With PBE+D3, we obtain for AuAlO2 (R-3m) (at 1.5 GPa) an average volume per atom of 10.9 A^3/atom.

Calculations on InN3Y2 (I4/mmm) with PET-OMat-S (machine-learned potential) yield a Voigt–Reuss–Hill shear modulus of 98.12 GPa, a VRH Young's modulus of 240.8 GPa, a C11 of 282.8 GPa, a C12 of 53.06 GPa, a C13 of 96.23 GPa and a C33 of 268.5 GPa.

Calculations on trigonal Te (P3121) (at 1.5 GPa) with PBE+D3(BJ) (remark: without LO-TO splitting) yield a maximum zone-center phonon frequency (no LO-TO splitting) of 128 1/cm. As measured, Te (P3121) at ambient pressure has a highest zone-centre phonon of 141.2 cm⁻¹ (powder, Raman).

With PBE, we obtain for β-O2Sb (C2/c) a ΔHf of -1.09 eV atom⁻¹. Measurements on Sb2O4 (cervantite, Pna21) find a formation enthalpy of -907.5 kJ/mol (298.15 K).

With PBEsol, we obtain for CTaTi (R3m) a ρ0λ within the basal plane of 11.72 10⁻¹⁶ Ω m² and a c-axis resistivity scaling figure of merit (ρ0λ) of 7.910 10⁻¹⁶ Ω m².

Calculations on Pb3ZrHf2O9 (Amm2) with SCAN yield a theoretical energy gap of 2.98 eV.

With PBEsol, we obtain for PbLaAlO4 (I4mm) an elastic Debye temperature θD of 394.6 K.

With vdW-DF2, we obtain for CNb (P6_3/mmc) a ΔHf of -0.57 eV atom⁻¹. In the lab, CNb (Fm-3m) shows a formation enthalpy of -140.4 kJ/mol (298 K).

Calculations on CrO12W3 (P4/mmm) with SevenNet-l3i5 (machine-learned potential) yield a Voigt–Reuss–Hill shear modulus of 92.98 GPa, a VRH Young's modulus of 233.4 GPa, a C11 of 430.1 GPa, a C12 of -11.58 GPa, a C13 of 24.41 GPa and a C33 of 505.0 GPa.

With HSEsol, we obtain for CdO2Sn (P4/nmm) (at 0.5 GPa) a theoretical energy gap of 1.64 eV.

With PBEsol, we obtain for O4SiTi (I4_1md) an average volume per atom of 9.1 A^3/atom.

Calculations on NbP2Ta (C2) with PET-OMat-S+D3(BJ) (machine-learned potential) yield an average volume per atom of 15.5 A^3/atom.

With revTPSS, we obtain for PdRu (R-3m) (remark: doubtful: it includes the strain energy of another functional's geometry) a ΔHf of 0.23 eV atom⁻¹.

Calculations on BaCaTi2O6 (Fm-3m) (on the lattice of BaSrTi2O6) with r2SCAN yield a bulk elastic modulus of 173 GPa.

Calculations on MgO2Pb (P4/nmm) (+1.6% uniaxial strain along [001], other dimensions held) with PBEsol yield an average nearest-neighbour interatomic distance of 2.155 Å, a minimum first-shell distance around Mg of 1.991 Å and a longest Mg bond length in the first coordination shell of 1.991 Å.

With PBE, we obtain for Na4ZrCO6 (C2) (remark: doubtful) a hole effective mass (harmonic mean over directions) of 3.760 m0.

Calculations on InGaAlN3 (P3m1) with PBE yield an elastic Debye temperature θD of 544.5 K.

Calculations on CdMgSSe (P3m1) (+1.5% biaxial strain in the (11-20) plane, other dimensions held) with PBE yield an average electron effective mass of 0.16 m0.

Calculations on dhcp Fe with PW91 (remark: doubtful) yield a DOS within ~0.2 eV of EF of 1.664 states/eV per atom and a ⟨vF⟩ of 2.783 10⁵ m/s.

With WC, we obtain for Cl2LiNa (P4/mmm) (-4.5% biaxial strain in the (001) plane) an average volume per atom of 18.5 A^3/atom.

With PBEsol+D3, we obtain for Cd3O4Zn (P-43m) a ΔHf of -1.17 eV atom⁻¹.

With PBE, we obtain for S4SiSn (P2) (remark: doubtful) a hole effective mass (harmonic mean over directions) of 1.464 m0.

Calculations on O8PbSiSn2 (P2) with r2SCAN yield an average electron effective mass of 0.21 m0.

Calculations on Al3As2Sb (Cm) (+1% biaxial strain in the (001) plane) with LDA yield an E_strain of 1.788 meV atom⁻¹ and a mean in-plane stress σ∥ (positive = tensile) of 1.148 GPa.

Calculations on NdO3V (Pm-3m) with LDA yield a DOS within ~0.2 eV of EF of 2.162 states/eV per atom, a spin polarization near the Fermi level of 81.47 % and a highest spin moment of any atom of 3.279 Bohr magnetons.

With LDA, we obtain for MgO2Zn (R-3m) (+2% biaxial strain in the (0001) plane) a theoretical energy gap of 2.23 eV. Measurements on Mg0.5Zn0.5O (alloy) find a band gap of 4.5 eV (film, metastable solid solution).

Calculations on AlInN4Sc2 (I4/mmm) with PBE (remark: without LO-TO splitting) yield a maximum zone-center phonon frequency (no LO-TO splitting) of 548 1/cm.

With PBE, we obtain for lonsdaleite (C) an average volume per atom of 5.7 A^3/atom. Experimentally, it has a volume of 5.56 Å³/atom (diffraction).

Calculations on Cd2SSe (P3m1) (on the lattice of Hg2SSe) with PET-OMat-S (machine-learned potential) yield a minimum optical phonon frequency ω_min at the Γ point (imaginary modes negative) of 41.89 1/cm.

With PBE, we obtain for Co3FeHfNi3 (P4mm) a DOS within ~0.2 eV of EF of 0.792 states/eV per atom, a spin polarization near the Fermi level of -61.48 % and a highest spin moment of any atom of 2.840 Bohr magnetons.

With PBEsol, we obtain for wurtzite FLi (P6_3mc) (-2% biaxial strain in the (11-20) plane) a minimum optical phonon frequency ω_min at the Γ point (imaginary modes negative) of 148.3 1/cm and an average high-frequency dielectric constant of 1.913. Experimentally, unstrained FLi (cubic, Fm-3m) has an electronic permittivity of 1.9.

With rVV10, we obtain for Mo4S2Se3Te3 (P3m1) (remark: without LO-TO splitting) a maximum zone-center phonon frequency (no LO-TO splitting) of 391 1/cm.